Simulation summary

## ZrMoMnOs [I-4m2, tetragonal]
PET-OMat-S (machine-learned potential) results
volume: 15.6 Å³ per atom

## Ge7Si [C2/m, monoclinic], -0.5% biaxial strain parallel to (001)
PBEsol results
volume: 22.4 Å³ per atom

## Au2CuSn3 [C2/m, monoclinic]
r2SCAN results
volume: 21.5 Å³ per atom

## Mg2Cd2ZnHgTe6 [C2, monoclinic]
r2SCAN results
volume: 33.6 Å³ per atom

## CsVMo2O8 [P-3m1, trigonal]
r2SCAN results
volume: 18.8 Å³ per atom
observed: volume = 18.45 Å³/atom (diffraction)

## ZrSnSe4 [P2/m]
PBE+D3(BJ) results
volume: 25.2 Å³ per atom

## LiIn7 [P-6m2, hexagonal]
MACE-MPA-0 (machine-learned potential) results
volume: 25.9 Å³ per atom

## Pb3C2Ge [I-4m2]
PBEsol results
volume: 23.3 Å³ per atom

## hexagonal diamond tin [P63/mmc, hexagonal]
optB88-vdW results
volume: 37.2 Å³ per atom
observed: Sn (I41/amd): volume = 27.05 Å³/atom (diffraction)

## ScInGa2O6 [P-3m1, trigonal], -3% biaxial strain parallel to (10-10)
PBE results
volume: 11.4 Å³ per atom

## lanthanum aluminate (LaAlO3) [I4/mcm, tetragonal], at 2 GPa
PET-OMAD-S (machine-learned potential) results
volume: 10.9 Å³ per atom
observed: LaAlO3 (Pm-3m) at ambient pressure: volume = 11.08 Å³/atom (diffraction)

## Ba2TiMoO6 [P4/mmm, tetragonal], uniaxial strain ε = -2.4% along [110]
PBEsol results
volume: 12.7 Å³ per atom

## Pb2SnGe [P-4m2, tetragonal], uniaxial strain ε = -1% along [110]
r2SCAN results
volume: 35.2 Å³ per atom

## rutile-type silica, uniaxial strain ε = +1.5% along [110]
PBEsol results
volume: 8.0 Å³ per atom
observed: unstrained SiO2 (P42/mnm): volume = 7.77 Å³/atom (300 K, diffraction)

## tungsten disulfide (WS2) [P63/mmc, hexagonal], +1.5% biaxial strain parallel to (0001)
PET-MAD-S 1.6+D3(BJ) (machine-learned potential) results
volume: 18.4 Å³ per atom
observed: unstrained WS2 (P63/mmc): volume = 17.68 Å³/atom (diffraction)

## rhombohedral antimony selenide
PBE+D3 results
volume: 27.3 Å³ per atom
observed: Sb2Se3 (Pnma): volume = 27.09 Å³/atom (diffraction)

## calcium fluoride (CaF2) [P4/mmm, tetragonal]
SevenNet-l3i5+D3(BJ) (machine-learned potential) results
volume: 13.8 Å³ per atom
observed: CaF2 (Fm-3m): volume = 13.50 Å³/atom (100 K, diffraction)

## Mo6PtAl [Pm-3]
PBE results
volume: 15.5 Å³ per atom

## NiCu7 [Fm-3m, cubic], +2% biaxial strain parallel to (001)
WC results
volume: 11.2 Å³ per atom

## PbSb2Te4 [I-4m2, tetragonal]
PBE results
volume: 35.5 Å³ per atom

## SrZrFe4 [F-43m, cubic]
PBE results
volume: 16.3 Å³ per atom

## YScIn2N4 [Pm, monoclinic], -1.5% biaxial strain parallel to (001)
r2SCAN results
volume: 12.6 Å³ per atom

## TiNiSi [F-43m, cubic]
r2SCAN results
volume: 14.2 Å³ per atom
observed: TiNiSi (Pnma): volume = 13.19 Å³/atom (diffraction)

## CsSnI2Br perovskite [P4/mmm, tetragonal], Pmmm configuration
PBEsol results
volume: 43.5 Å³ per atom

## thortveitite-type indium germanate [C2/m, monoclinic]
PET-MAD-S 1.6 (machine-learned potential) results
volume: 13.0 Å³ per atom
observed: volume = 12.73 Å³/atom (300 K, diffraction)

## SrCd4S5 [R-3m, rhombohedral]
MACE-MPA-0 (machine-learned potential) results
volume: 22.1 Å³ per atom

## Ga4SnSiO10 [Amm2]
r2SCAN results
volume: 10.9 Å³ per atom

## MgLu2Al [Fm-3m]
r2SCAN results
volume: 23.0 Å³ per atom

## YScB2N4 [P2/m]
PBE results
volume: 10.2 Å³ per atom

## Zr2TiPdSi4 [Pm, monoclinic], uniaxial strain ε = +1.5% along [001]
r2SCAN results
volume: 16.3 Å³ per atom

## magnesiochromite (magnesium chromite)
rigid-ion Morse (force field) results
remark: not the ground state
volume: 10.6 Å³ per atom
observed: volume = 10.33 Å³/atom (diffraction)

## Bi2TaSbO8 [Cm], -0.75% biaxial strain in the (010) plane
PBEsol results
volume: 13.4 Å³ per atom